Simulation summary

Task: estimate the DFT-PBEsol result for manganese sulfide (MnS) (#194).
Answer: volume 13.5 Å³ per atom
Measurements on MnS (F-43m) find a volume of 21.95 Å³/atom (diffraction).

Task: estimate the SevenNet-0 (machine-learned potential) result for SiC (Imm2).
Answer: volume 10.5 Å³ per atom
When SiC (R3m) is measured, the volume is 10.33 Å³/atom (diffraction).